DFT results

With DFT-LDA, we obtain for rock-salt ZrN (Fm-3m) an average volume per atom of 12 Å³ per atom. Measurements on ZrN (Fm-3m) find a volume of 11.99 Å³/atom (diffraction).